Simulation summary

1. MgInAlTe4 in I-4, -2% uniaxial strain along [100]: r²SCAN lattice constant c 12.43 Å, density 4.706 g/cm³, mean distance to the nearest neighbour 2.685 Å, shortest distance from Te to its first shell of neighbours 2.633 Å, longest distance from Te to its first shell of neighbours 2.818 Å, mean transverse strain 0.713 %
2. ordered ZnS0.2Se0.8 in R3m, under biaxial strain of +1.2% in the (11-20) plane: GGA-PBEsol lattice constant c 48.91 Å, density 5.086 g/cm³, mean distance to the nearest neighbour 2.409 Å, shortest distance from S to its first shell of neighbours 2.336 Å, longest distance from S to its first shell of neighbours 2.399 Å, strain normal to the (11-20) plane -0.875 %
3. YSc3In2N6 in P3m1, +3% biaxial strain in the (10-10) plane: HSE06 lattice constant c 16.35 Å, density 5.828 g/cm³, mean distance to the nearest neighbour 2.274 Å, shortest distance from Y to its first shell of neighbours 2.359 Å, longest distance from Y to its first shell of neighbours 2.413 Å, strain normal to the (10-10) plane -1.545 %
4. SrCu2Te2 in I4/mmm, +2.4% strain applied along the [100] axis: HSE06 lattice constant c 14.07 Å, density 6.210 g/cm³, mean distance to the nearest neighbour 2.846 Å, shortest distance from Cu to its first shell of neighbours 2.678 Å, longest distance from Cu to its first shell of neighbours 2.989 Å, mean transverse strain -0.410 %
5. Ti2AlC in R-3m, under biaxial strain of -0.5% in the (11-20) plane: r²SCAN lattice constant c 20.56 Å, density 4.050 g/cm³, mean distance to the nearest neighbour 2.291 Å, shortest distance from C to its first shell of neighbours 2.095 Å, longest distance from C to its first shell of neighbours 2.103 Å, strain normal to the (11-20) plane 0.192 %; vs experiment: unstrained Ti2AlC (211 MAX phase, P63/mmc): density = 4.1 g/cm³
6. In2Al2PAs3 in P3m1, under biaxial strain of +1.2% in the (10-10) plane: HSE06 lattice constant c 13.71 Å, density 4.422 g/cm³, mean distance to the nearest neighbour 2.484 Å, shortest distance from Al to its first shell of neighbours 2.390 Å, longest distance from Al to its first shell of neighbours 2.518 Å, strain normal to the (10-10) plane -0.786 %
7. GeBi4Te7 in P-3m1, -1.6% strain applied along the [11-20] axis: r²SCAN+rVV10 lattice constant c 24.57 Å, density 7.492 g/cm³, mean distance to the nearest neighbour 3.048 Å, shortest distance from Te to its first shell of neighbours 2.991 Å, longest distance from Te to its first shell of neighbours 3.261 Å, mean transverse strain 0.514 %; vs experiment: unstrained GeBi4Te7 (GeSb4Te7 type, trigonal, P-3m1): c = 23.925 Å; unstrained GeBi4Te7 (hexagonal, P-3m1): density = 7.61 g/cm³
8. K3InI4 in I4/mmm, +1% strain applied along the [100] axis: r²SCAN lattice constant c 14.14 Å, density 3.455 g/cm³, mean distance to the nearest neighbour 3.524 Å, shortest distance from In to its first shell of neighbours 3.521 Å, longest distance from In to its first shell of neighbours 3.565 Å, mean transverse strain -0.101 %
9. Ga5PAsSb3 in R3m: r²SCAN (remark: doubtful: two programs disagree under PBEsol) lattice constant c 51.25 Å
10. SnO in Pmn21: r²SCAN+rVV10 (remark: doubtful) lattice constant c 4.001 Å
11. rhombohedral BaTiO3, +0.75% strain applied along the [11-20] axis: r²SCAN lattice constant c 6.991 Å, density 5.928 g/cm³, mean distance to the nearest neighbour 2.051 Å, shortest distance from O to its first shell of neighbours 1.860 Å, longest distance from O to its first shell of neighbours 2.199 Å, mean transverse strain -0.219 %; vs experiment: unstrained BaTiO3 (R3m): a = 5.655, c = 6.955 Å (diffraction); unstrained BaTiO3 (phase not stated): density = 6.02 g/cm³ (with 0.45 wt% Fe2O3)
12. Rb2K2BeAsP in R3m, -2% strain applied along the [11-20] axis: r²SCAN lattice constant c 26.58 Å, density 2.460 g/cm³, mean distance to the nearest neighbour 2.824 Å, shortest distance from P to its first shell of neighbours 1.979 Å, longest distance from P to its first shell of neighbours 1.979 Å, mean transverse strain 0.497 %